Experiment gives Ge0.8Si0.2 (diamond, random alloy, Fd-3m) a band gap of 0.85 eV (300 K). SCAN gives Ge4Si (C2/m) a computed band gap of 0.4 eV.
PBEsol gives Mn2VTiB2 (Fmm2) (+1.5% shear strain between [010] and [100]) a computed band gap of 0.0 eV.
Measurements on unstrained Ag (Fm-3m) find a volume of 17.06 Å³/atom (diffraction). EAM (force field) gives Ag (Fm-3m) (-2% uniaxial strain along [001]) a volume of 17 Å³ per atom.
PBEsol gives SnAl3 (P63/mmc) (on the lattice of Ti3Sn) a mean distance to the nearest neighbour of 2.835 Å and a mean distance from the Al site to its 12 nearest neighbours of 2.899 Å.